Computed values

According to HSEsol, filled skutterudite CeFe4P12 has a net moment of 0.00 μB/atom.

In experiments on CoFe2O4 (spinel, Fd-3m), the saturation moment per atom is 0.529 μB. According to DFT (PBEsol), CoFe2O4 [Imma] has a net moment of 0.43 μB/atom.

At the BEEF-vdW level, 1T-NiTe2 shows a net moment of 0.00 μB/atom.

According to LAK, FeGe2 [I4/mcm] (remark: in its own antiferromagnetic order) has a net moment of 0.00 μB/atom.

According to MS2, FeB-type TiB has a net moment of 0.00 μB/atom.

At the DFT-LDA level, rhodochrosite (MnCO3) [R-3c] (remark: in its own antiferromagnetic order) shows a net moment of 0.00 μB/atom.

At the revPBE level, C15 Laves phase CeIr2 shows a net moment of 0.00 μB/atom.

When Co2FeSi (Fm-3m) is measured, the saturation moment per atom is 1.5 μB (Heusler L2_1, low temperature magnetometry). At the revPBE level, Heusler Co2FeSi shows a net moment of 1.40 μB/atom.

At the BEEF-vdW level, LaOs4Sb12 [Im-3] shows a net moment of 0.00 μB/atom.

At the revTPSS level, cubic Ba2NiWO6 [Fm-3m] (remark: in its own antiferromagnetic order) shows a net moment of 0.00 μB/atom.

According to BLYP, columbite NiNb2O6 has a net moment of 0.22 μB/atom.

In the lab, Rh2FeSn (I4/mmm) shows a saturation moment per atom of 0.925 μB (tetragonally distorted Heusler, 4.2 K). According to vdW-DF-cx, tetragonal Rh2FeSn [I4/mmm] has a net moment of 0.96 μB/atom.

At the B3LYP level, kagome CsTi3Bi5 shows a net moment of 0.00 μB/atom.

At the r2SCAN meta-GGA level, orthorhombic BaFe2Se3 [Pnma] (remark: in its own antiferromagnetic order) shows a net moment of 0.00 μB/atom.

According to vdW-DF2, fcc Ir [Fm-3m] has a net moment of 0.00 μB/atom.

In experiments on FePd3 (Pm-3m), the saturation moment per atom is 1.1 μB (Cu3Au type, atomically ordered, low temperature). According to BLYP, L12 FePd3 has a net moment of 1.06 μB/atom.

According to DFT (PBEsol), CeN [Fm-3m] has a net moment of 0.00 μB/atom.

At the BLYP level, hexagonal Eu9MgB20O41S2 [P6_3/m] shows a net moment of 0.78 μB/atom.

According to HSEsol, cubic Ni2HfGa [Fm-3m] has a net moment of 0.10 μB/atom.

According to r2SCAN meta-GGA, Y2C electride [R-3m] has a net moment of 0.10 μB/atom.

According to vdW-DF3-opt2, hedenbergite (CaFeSi2O6) has a net moment of 0.40 μB/atom.

According to PBE0, orthorhombic CeRhAs [Pnma] has a net moment of 0.04 μB/atom.

According to DFT (PBEsol), half-Heusler TiNiSb has a net moment of 0.00 μB/atom.

At the DFT-LDA level, orthorhombic GdMnO3 shows a net moment of 0.73 μB/atom.

According to r2SCAN+D4, D022 VAl3 [I4/mmm] has a net moment of 0.00 μB/atom.

According to AM05, gillespite (BaFeSi4O10) (remark: in its own antiferromagnetic order) has a net moment of 0.00 μB/atom.

At the HSEsol level, B2 YIr (remark: in its own antiferromagnetic order) shows a net moment of 0.00 μB/atom.

Measurements on CuFeO2 (R-3m) find a saturation moment per atom of 1.25 μB (delafossite, rhombohedral, powder, in a saturating field, 8 K, pulsed-field magnetization). According to r2SCAN+D4, delafossite CuFeO2 (remark: in its own antiferromagnetic order) has a net moment of 0.00 μB/atom.

Experimentally, Rh2MnGe (Fm-3m) has a saturation moment per atom of 1.16 μB (L2_1 Heusler). According to DFT-LDA, Heusler Rh2MnGe [Fm-3m] (remark: in its own antiferromagnetic order) has a net moment of 0.00 μB/atom.

According to revPBE+D3, cubic Gd3Ga5O12 [Ia-3d] (remark: in its own antiferromagnetic order) has a net moment of 0.00 μB/atom.

According to OFR2, MnPd [Pm-3m] (remark: in its own antiferromagnetic order) has a net moment of 0.00 μB/atom.

Experiment gives Fe2MnSi (Fm-3m) a saturation moment per atom of 0.625 μB (isothermal magnetization at 100 K). According to optB86b-vdW, full-Heusler Fe2MnSi (remark: in its own antiferromagnetic order) has a net moment of 0.00 μB/atom.